Calculated properties

formula; symmetry; case; functional; result; experiment
GeSi5N8; I-4; -; GFN1-xTB (tight binding); atomic volume 10.6 Å³ per atom; -
InTe; P-6m2; biaxial ε∥ = +1.5%, (0001) plane; PBE+D3(BJ); "a-axis length 4.374 Å; unit-cell parameter c 17.07 Å; density 5.694 g/cm3; average nearest-neighbor distance 2.824 Å; min. Te–1NN distance 2.864 Å; maximum first-shell bond length around tellurium 2.867 Å"; unstrained InTe (tetragonal, I4/mcm): density = 6.29 g/cm³
MgCu2-type Al2Sc; -; -; WC; DOS within ~0.2 eV of EF 0.636 states/eV per atom; -
Al3InO6; Cm; lattice fixed to that of GaAl3O6; GGA-PBE; average electron effective mass 0.37 m_0; -
CdMgSSe; P3m1; biaxial ε∥ = -2.4%, (10-10) plane; GGA-PBE; "ΔE vs. the undeformed cell 6.795 meV atom⁻¹; average in-plane stress (tensile positive) -1.720 GPa"; -
Ga2PdLi; Fm-3m; under 10 GPa pressure; GGA-PBEsol; atomic volume 13.0 Å³ per atom; Ga2PdLi (Fm-3m) at ambient pressure: volume = 13.87 Å³/atom (diffraction)
NaCl-type SnSe; -; -; PET-OMat-S (machine-learned potential); atomic volume 27.8 Å³ per atom; volume = 27.27 Å³/atom (diffraction)
Hf2CH; R-3m; -; rVV10; atomic volume 12.5 Å³ per atom; -
ScB4N5; R3m; -; GGA-PBEsol; calculated VBM–CBM gap 1.27 eV; -
GeSi2O6; C222; under 8 GPa pressure; GGA-PBEsol; atomic volume 13.7 Å³ per atom; -
Pt2Mo-type VNi2; Immm; -; GGA-PBEsol; "a-axis length 2.502 Å; b-axis length 3.523 Å; unit-cell parameter c 7.519 Å; density 8.435 g/cm3; average nearest-neighbor distance 2.491 Å"; a = 2.559, b = 3.549, c = 7.641 Å (diffraction, on the paper's own axes)
TiPbO3; Amm2; biaxial ε∥ = -0.75%, (001) plane; SevenNet-l3i5 (machine-learned potential); atomic volume 13.0 Å³ per atom; unstrained TiPbO3 (P4mm): volume = 12.68 Å³/atom (298 K, diffraction)